According to GGA-PBEsol, ZrTiN2 [P-6m2, #187] has an electronic density of states near the Fermi level (within about 0.4 eV) of 0.292 states/eV per atom. At the PBE+D3(BJ) level, Al4PAs3 [Pmm2, #25] shows a V/N of 22.2 Å³ per atom. At the DFT-LDA level, a sheet of InGaSe2 [R3m] (2 layers) shows a cleavage energy Ecl of 0.24 J/m2. According to DFT-LDA, Ga2BAs3 [Cm, #8] has a calculated width of the largest electronic gap close to EF of 0.458 eV and a calculated energy gap between occupied and unoccupied states of 0.458 eV. At the PET-OMAD-S (machine-learned potential) level, Si shows an aggregate compressional wave velocity VP of 8.176 km s⁻¹, a polycrystalline transverse sound velocity of 4.671 km s⁻¹ and a θD from elastic constants of 568.8 K. In experiments on it, the longitudinal speed of sound is 8433 m/s (diamond structure), the transverse speed of sound is 5.32 km/s (298 K, quasi-isotropic) and the Debye temperature is 647 K (calorimetric, low-temperature limit, T to 0 K). At the GGA-PBE level, the neutral Va_In defect in InGaAl2N4 [Pm, #6] (supercell size: 32 atoms, reference: pure elements) (remark: doubtful: it includes the strain energy of another functional's geometry) shows a formation energy E_f of 5.29 eV. According to GGA-PBEsol, the Ag2Cu3Al5(010) surface [C2/m, #12] (8.3 Å slab) has a surface energy γ of 1.31 J/m2. According to GGA-PBEsol, MgSc2Al [Fm-3m, #225] has a length of lattice vector a of 6.868 angstrom, a volumetric mass density of 2.895 g/cm3, a mean NN distance of 2.974 angstrom and a minimum nearest-neighbour distance of 2.974 angstrom. According to r2SCAN meta-GGA, RbInBr4 [P2_1/c, #14] has a calculated band gap Eg of 2.36 eV. At the HSE06@PBE level, GeSi5 [P-1, #2] shows a calculated width of the largest electronic gap close to EF of 1.129 eV and a calculated energy gap between occupied and unoccupied states of 1.129 eV. At the DFT-LDA level, a 2D slab of Ga2TeS (remark: doubtful) shows an ionization potential (IP) of 4.82 eV. According to SevenNet-l3i5 (machine-learned potential), PdSe2 [Pa-3] has a V/N of 20.5 Å³ per atom. When PdSe2 (Pbca) is measured, the volume is 21.20 Å³/atom (diffraction). At the r2SCAN meta-GGA level, Mg7S6Se [Imm2] shows a length of lattice vector a of 4.026 angstrom, a cell parameter along the b axis of 28.20 angstrom and a lattice constant c of 5.686 angstrom. At the r2SCAN meta-GGA level, the NaYAgIn(110) surface [P4mm, #99] (7.7 Å slab) (remark: doubtful: it includes the strain energy of another functional's geometry) shows a surface energy γ of 0.72 J/m2. At the AM05 level, the monoclinic Ga2S3(010) surface [Cc, #9] (6.6 Å slab) shows a CBM depth below vacuum of 3.80 eV. According to PET-MAD-S 1.6 (machine-learned potential), In3Al2P3As2 [Cm, #8] has a polycrystalline transverse sound velocity of 2.796 km s⁻¹ and a θD from elastic constants of 319.4 K. According to PBE+D3(BJ), a 2D slab of HfSTe [C2/m, #12] (2-layer-thick film) has a cleavage energy Ecl of 0.44 J/m2. At the r2SCAN meta-GGA level, TiVGe4 [F222] shows an electronic density of states near the Fermi level (within about 0.2 eV) of 0.424 states/eV per atom. At the GGA-PBEsol level, the Ga4C3(11-20) surface [R-3m, #166] (8.4 Å slab) shows an ionization potential (IP) of 4.57 eV. At the GGA-PBE level, the Zn_In defect in InSb [P3m1, #156] (on 1 of 18 sublattice sites) shows a length of lattice vector a of 4.657 angstrom, a lattice constant c of 7.680 angstrom, an avg. dopant–NN distance (4 neighbors) of 2.699 angstrom and a relative variation of the volume per atom of -1.399 %. According to GGA-PBEsol, Ga3AsP2 [Cc, #9] has a V/N of 20.9 Å³ per atom. At the GGA-PBE level, CoB [Pnma, #62] (remark: doubtful) shows an electronic density of states near the Fermi level (within about 0.2 eV) of 0.210 states/eV per atom. At the HSE06@PBE level, a sheet of 1T-HfS2 [P-3m1] (3 layers) shows a calculated minimum direct band gap of 2.975 eV. At the GGA-PBE level, the CsCl-type LiPb(110) surface (17.6 Å slab) shows a surface energy γ of 0.46 J/m2. At the GGA-PBE level, the neutral H_i defect in Ta3Ti [Fm-3m, #225] (32-atom supercell) (remark: doubtful: the result may have an error that comes from the set-up or the analysis) shows an electronic density of states near the Fermi level (within about 0.4 eV) of 1.502 states/eV per atom. At the HSE06@PBE level, a 2D slab of GaTe [R3m, #160] (1L) shows a CBM depth below vacuum of 3.48 eV. At the r2SCAN meta-GGA level, LiInO2 [I41/amd] shows a length of lattice vector a of 4.333 angstrom, a lattice constant c of 9.292 angstrom, a volumetric mass density of 5.854 g/cm3, a mean NN distance of 2.171 angstrom and a minimum nearest-neighbour distance of 2.171 angstrom. In the lab, it shows a = 4.316, c = 9.347 Å (tetragonal, α-LiFeO2 type, X-ray diffraction). At the GGA-PBE level, MnZnOTe [P3m1, #156] shows a net magnetization of 1.25 μ_B/atom. According to GGA-PBE, the In2TeSe(110) surface [P4/mmm, #123] (15.3 Å slab) has a workfunction of 4.31 eV. At the SevenNet-l3i5 (machine-learned potential) level, In2Al3As5 [I-4m2] shows a V/N of 26.0 Å³ per atom. At the GGA-PBE level, the (100) surface of CuBiOTe [P4/nmm] (4.0 Å film) shows a workfunction of 3.79 eV. At the r2SCAN meta-GGA level, Hf2TaNbWC5 [Cm, #8] shows a V/N of 11.4 Å³ per atom.